Calculated properties

According to PBE+D3(BJ), tetragonal K2SrH2I2 (P4/mmm) (at a pressure of 4 GPa) has a lowest ω_opt(Γ) (< 0 if imaginary) of -219.7 cm⁻¹.
According to WC, hexagonal zirconium mononitride (P6_3/mmc) (+0.8% (0001) biaxial strain) (remark: doubtful) has a mean Fermi velocity ⟨v_F⟩ of 4.687 10⁵ m/s.
At the DFT-PBEsol level, Fe3PtB2 (Fmm2) (on the lattice of Fe3NiB2) shows a density of states within about 0.2 eV of the Fermi energy of 0.758 states/eV per atom, a near-E_F spin polarization of -27.19 % and a highest spin moment of any atom of 1.772 Bohr magnetons.
At the DFT-r2SCAN level, alpha-trimagnesium diantimonide (at the lattice parameters of Mg3Bi2) shows an incompressibility of 35 GPa. As measured, unstrained Mg3Sb2 (trigonal CaAl2Si2-type, P-3m1) has a bulk modulus of 38 GPa (300 K, equation of state fit to powder XRD).
According to HSE06@PBE, β-gallium(III) nitride (+3% (110) biaxial strain) has a theoretical direct band gap of 2.449 eV. Measurements on unstrained GaN (zincblende, F-43m) find a band gap of 3.3 eV (0 K, direct).
At the MACE-MPA-0 (machine-learned potential) level, tetragonal Ba2PbHf3O9 (P4/mmm) shows an incompressibility of 166 GPa.
According to DFT-r2SCAN, TaVS5 (I4mm) (at 4 GPa) has an a-axis lattice constant of 6.274 Å, a unit-cell edge length c of 10.40 Å, a mass density of 3.181 g cm⁻³, an avg. NN distance r_NN of 2.180 Å and a mean bond length between the S site and its 2 nearest neighbours of 2.241 Å.
At the PET-OMat-S (machine-learned potential) level, rhombohedral carborundum (R-3m) shows a C44 of 130.9 GPa, a Poisson's ratio (Hill) of 0.096, an isotropic aggregate V_P of 11.97 km/s, a transverse acoustic velocity v_T in polycrystalline form of 8.004 km/s and an elastic Debye temperature θ_D of 1167 K. In the lab, SiC (phase not stated) shows a Poisson's ratio of 0.17 (ceramic grade SiC-1), a longitudinal speed of sound of 12099 m/s (ceramic), a transverse speed of sound of 7750 m/s (ceramic, ultrasonic pulse-echo) and a Debye temperature of 1200 K (298 K).
According to PET-OMat-S (machine-learned potential), trigonal PdNi (P-3m1) has a formation enthalpy of 0.08 eV per atom.
According to PW91, 4H-germanium (P6_3/mmc) (-1% (0001) biaxial strain) (remark: without LO-TO splitting) has a highest optical phonon frequency at Γ of 281 cm⁻¹. When unstrained Ge (Fd-3m) is measured, the highest zone-centre phonon is 301 cm⁻¹ (Raman spectroscopy).
At the DFT-PBEsol level, tetragonal Li4CaSe2I2 (P4/mmm) shows an elastic Debye temperature θ_D of 204.7 K.
At the HSE06@PBE level, a sheet of In2TeSe (remark: doubtful) shows a valence band maximum below the vacuum level of 6.07 eV.